With PET-MAD-S 1.6 (machine-learned potential), we obtain for Cu3AsS3 (R3c, no. 161) a c44 of 18.85 GPa.
Calculations on SiGe (P-3m1, no. 164) (+4.5% biaxial strain in the (0001) plane, other dimensions held) with GFN1-xTB (tight binding) yield a lowest zone-center optical phonon frequency (negative if imaginary) of 41.61 cm^-1.
Calculations on ScInAl2O6 (R3, no. 146) with DFT (PBEsol) yield a me* of 0.41 m₀.
Calculations on B6N5P (Cm, no. 8) (-1% biaxial strain in the (010) plane) with MACE-MPA-0 (machine-learned potential) yield a volume of 6.8 Å³ per atom.
With SCAN, we obtain for B5N3As2 (R3m) a D(E) averaged from about 0.2 eV below to about 0.2 eV above EF of 0.077 states/eV per atom.
With DFT (PBE), we obtain for KMoAsCl2 (P-6m2) a magnetization M of 0.24 Bohr magnetons per atom.
With WC, we obtain for HfZrN2 (P4mm, no. 99) a D(E) averaged from about 0.4 eV below to about 0.4 eV above EF of 0.305 states/eV per atom.
Calculations on NbWCo6 (P-6m2, no. 187) (-2.4% biaxial strain in the (0001) plane) with r2SCAN+rVV10 yield a D(E) averaged from about 0.2 eV below to about 0.2 eV above EF of 0.877 states/eV per atom.
With SCAN, we obtain for BaCaHf2O6 (Amm2, no. 38) (remark: doubtful) a reciprocal of the direction-averaged inverse hole effective mass of 2.056 m₀.
Calculations on NiAgSi4 (P4/mmm, no. 123) (-2% biaxial strain in the (001) plane) with SevenNet-0 (machine-learned potential) yield a volume of 16.3 Å³ per atom.
With PBE0, we obtain for BaCuSF (P4/nmm) (on the lattice of BaCuSeF) a computed VBM–CBM gap of 3.42 eV. Experiment gives unstrained BaCuSF (P4/nmm) a band gap of 3.2 eV (optical measurement).
Calculations on Cd2ZnCl6 (C2/m, no. 12) (-0.8% biaxial strain in the (010) plane) with PBE+D3(BJ) (remark: doubtful) yield a reciprocal of the direction-averaged inverse hole effective mass of 2.304 m₀.